Calculated properties

In experiments on GaSb (F-43m), the formation enthalpy is -41.9 kJ/mol, or -0.217 eV per atom. When wurtzite GaSb in P63mc is calculated with DFT (LDA) (remark: doubtful: it includes the strain energy of another functional's geometry), the E_f is -0.11 eV per atom.
We ran DFT-r2SCAN on Na2H3CO4F in P21/m (-1% biaxial strain in the (010) plane) and found that its a-axis length is 4.969 Å, its lattice parameter b is 6.231 Å, its c lattice constant is 7.034 Å, its calculated density is 2.294 g/cc, its average distance from each atom to its closest neighbor is 1.356 Å and its distance from sodium to the closest atom in its first coordination shell is 2.318 Å.
When Ni2GeSi in P21/m is calculated with optB88-vdW, the average DOS within approximately ±0.2 eV of the Fermi level is 0.264 states/eV per atom.
When Ga2AlPAs2 in I-4m2 (+1% biaxial strain in the (001) plane) is calculated with DFT-PBE, the lowest zone-centre optic mode frequency (negative when imaginary) is 80.99 cm⁻¹.
We ran DFT (LDA) on TlYTe2 in I4/mcm and found that its E_f is -0.80 eV per atom.
When TiCrCo4 in F-43m is calculated with DFT-PBE, the average DOS within approximately ±0.2 eV of the Fermi level is 1.470 states/eV per atom, the spin polarization ratio near the Fermi energy is -7.85 % and the largest atomic spin magnetic moment is 2.451 μ_B.
We ran DFT-PBE on Na4ZrCO6 in C2 and found that its conduction-band effective mass is 0.59 m_e.
We ran DFT-PBEsol on ordered Mg0.5Cd0.5S0.5Se0.5 in R3m (+2.4% uniaxial strain along [0001]) and found that its strain-induced change in total energy is 2.759 meV/atom and its uniaxial stress (+ tensile, − compressive) is 1.563 GPa.